Simulation summary

* LuScRu₂ in Fm-3m: r²SCAN V/N 17 Å³ per atom
* La₃BiN in Pm-3m: r²SCAN V/N 27 Å³ per atom
* SnNb₂O₆ (tin niobate) in P-3: r²SCAN V/N 14 Å³ per atom [measured: SnNb2O6 (C2/c): volume = 12.87 Å³/atom (diffraction)]
* SnGeSe2 in Pmc21: r2SCAN+rVV10 V/N 25 Å³ per atom
* NaOCN (sodium cyanate) in R3m: r²SCAN V/N 14 Å³ per atom [measured: volume = 13.93 Å³/atom (diffraction)]
* Cd₅Se₄I₂ in P-3m1: optB86b-vdW V/N 32 Å³ per atom
* Li₂ZrTeO₆ in R3: r²SCAN V/N 11 Å³ per atom [measured: volume = 10.69 Å³/atom (diffraction)]
* LaBeGeH in P3m1: HSE06 V/N 16 Å³ per atom
* CaBr₂ (calcium dibromide) in Pmmn, NM calculation: r2SCAN+rVV10 V/N 32 Å³ per atom [measured: CaBr2 (Pnnm): volume = 32.74 Å³/atom (diffraction)]
* HfSn in P2₁3: r²SCAN V/N 22 Å³ per atom [measured: volume = 21.88 Å³/atom (diffraction)]
* KLuBeS₃ in Cmcm: r2SCAN+rVV10 V/N 22 Å³ per atom
* AcNiSi₃ in I4mm: PBEsol V/N 17 Å³ per atom